DFT results

Crystal & Space group & System & Theory & Remark & Result & observed \\
\hline
GeTe & - & (11-20) film, about 13 Å thick, with Cd for the outermost Ge & r2SCAN & - & electron affinity (EA) 4.16 eV & - \\
Al2CuNi & P4/mmm & - & PBEsol & - & lattice constant a 2.890 Å; lattice parameter c 5.877 Å & - \\
MoSi2Ti & Pmm2 & zinc on the silicon site (Zn_Si) (next to 2 Mo, 6 Si and 4 Ti), 1 in every 16 substituted & PBEsol & - & DOS near EF (about ±0.4 eV) 0.487 states/eV per atom & - \\
NaCl-type CeS & - & (110) face, film thickness 4.0 Å & PBE & - & mean distance to the closest neighbouring atom 2.751 Å; geometric slab thickness excluding atomic radii 2.222 Å; minimum atomic pair distance r_min 2.751 Å & - \\
rocksalt AlN & - & (110) face, film thickness 5.7 Å & PBEsol & - & E_vac − E_VBM 4.65 eV & AlN (P63mc): ionisation energy = 9.5 eV (air-exposed epitaxial film, unchanged after sputter and anneal, synchrotron ARUPS) \\
bcc In & - & (111) face, film thickness 20.4 Å & PBE & - & electron work function 3.83 eV & In (tetragonal, I4/mmm): work function = 4.12 eV \\
GeS6Se2Sn3 & P1 & - & r2SCAN & - & mass density 3.745 g/cm^3; mean distance to the closest neighbouring atom 2.355 Å; lattice constant a 6.379 Å; lattice parameter b 6.481 Å; lattice parameter c 8.447 Å; average nearest-neighbor distance around Sn (CN = 4) 2.447 Å & - \\
O2Zr & Pca21 & (100) face, film thickness 8.0 Å & PBE & - & mean distance to the closest neighbouring atom 2.017 Å; geometric slab thickness excluding atomic radii 7.390 Å; minimum atomic pair distance r_min 1.988 Å & - \\
CuS2 & Pa-3 & (001) face, film thickness 11.4 Å & PBEsol & - & theoretical bandgap energy 0.00 eV & bulk CuS2 (Pa-3): band gap = 0 eV (a metal, no gap) \\
Hf3Se8Zr & P2/m & nanosheet, 1 layer thick & optB88-vdW & doubtful: it includes the strain energy of another functional's geometry & ΔEf -1.35 eV/atom & - \\
Pb2SSe & R3m & - & PET-MAD-S 1.6 (machine-learned potential) & - & cell volume per atom 28.1 Å³ per atom & - \\
GeO4Si & I41md & (110) face, film thickness 6.5 Å & LDA & - & electron affinity (EA) 5.93 eV & - \\
CMgNi3 & Pm-3m & neutral vacant magnesium site (Va_Mg), 35-site supercell & r2SCAN & - & total spin magnetic moment of the cell 6.018 μ_B; largest local spin magnetic moment μ_spin 0.288 μ_B & - \\
C5Si4Sn & R3m & neutral hydrogen interstitial (H_i), 30-site supercell & HSEsol & - & theoretical largest energy gap near the Fermi level 1.546 eV; theoretical energy of the lowest unoccupied state relative to the highest occupied state 0.000 eV & - \\
CN3Zr4 & Pm-3m & - & AM05 & - & DOS near EF (about ±0.4 eV) 0.282 states/eV per atom; mixing energy relative to ZrN and ZrC in the Fm-3m structure -34.13 meV per atom & - \\
TaMoN2 & P-3m1 & neutral N vacancy (site 2 of 2), 32-atom cell, from the pure elements & PBE & - & ΔEf 2.31 eV & - \\
AgAl & P4/mmm & - & revPBE & - & DOS near EF (about ±0.4 eV) 0.357 states/eV per atom; unscreened plasma energy averaged over polarisation directions 8.274 eV; bare in-plane plasma frequency ωp,ab 8.277 eV; ħω_p,c 8.266 eV; direction-averaged ρλ 8.214 10⁻¹⁶ Ω m²; product of resistivity and electron mean free path in the ab plane 8.045 10⁻¹⁶ Ω m² & - \\
Ag2CuSn & Pmn21 & (100) surface, 6.9 Å film & PBEsol & - & surface energy 0.86 J/m^2 & - \\
MoS2Se2W & Pm & nanosheet, N = 2 layers & PBE0@PBE & - & theoretical smallest direct gap 2.422 eV & MoS2Se2W (alloy, P63/mmc): optical gap = 1.74 eV (nanostructure, UV-Vis absorbance) \\
NiSbY & F-43m & - & PBE & - & cell volume per atom 21.5 Å³ per atom & volume = 20.96 Å³/atom (diffraction) \\
AlInTe2 & R-3m & neutral indium antisite on the aluminum site (In_Al), 28-site supercell & PBE & - & DOS near EF (about ±0.4 eV) 0.263 states/eV per atom & - \\
ReRu3 & P63/mmc & molybdenum on the rhenium site (Mo_Re), 1 in every 6 substituted & MACE-MPA-0 (machine-learned potential) & - & substitutional energy 0.02 eV & - \\
Au3AgIn & P3m1 & - & PBE & - & DOS near EF (about ±0.4 eV) 0.291 states/eV per atom & - \\
GaB5As6 & Pmm2 & neutral B-on-As antisite (site 3 of 4), 24-atom cell, from the pure elements & r2SCAN & doubtful & ΔEf 2.79 eV & - \\